In the lab, CoFe (Pm-3m) shows a volume of 11.66 Å³/atom (diffraction). CoFe in R-3m was studied in EAM (force field), where its volume equals 11.4 Å³/atom.